Mn2Ni9Sb (manganese nickel antimonide) [P4/mmm], tin substituting for antimony, sublattice concentration 1/4 / BEEF-vdW (remark: doubtful: it includes the strain energy of another functional's geometry) / substitutional energy -0.04 eV
ordered Zr0.5Ti0.5B2 [P6/mmm] / r2SCAN+D3(BJ) / heat of formation -1.11 eV per atom
Pd3AuZn4 [P4/mmm] / PET-OMat-S (machine-learned potential) (remark: without LO-TO splitting) / maximum zone-center phonon frequency (no LO-TO splitting) 196 1/cm
(10-10)-oriented intermetallic Sc4PdCu2Ga surface [R-3m], thickness t = 4.0 Å / DFT-PBEsol / DOS near EF (about ±0.2 eV) 1.123 states/eV per atom
FrRb2Br3 (francium rubidium bromide) [P-3m1], (10-10) surface plane, thickness t = 8.6 Å / SG4 / electron affinity 1.73 eV
intermetallic Ta2CrRu [Fm-3m], neutral ruthenium-on-tantalum antisite defect, simulation box of 32 atoms / DFT-HSE06 / DOS near EF (about ±0.4 eV) 0.242 states/eV per atom
SrAgP (strontium silver phosphide) [P63/mmc] / DFT-PBEsol / average volume per atom 22.5 Å^3/atom [measured: volume 23.09 Å³/atom (diffraction)]
Ba2MoO4 [I4/mmm] / DFT-r2SCAN / average volume per atom 15.5 Å^3/atom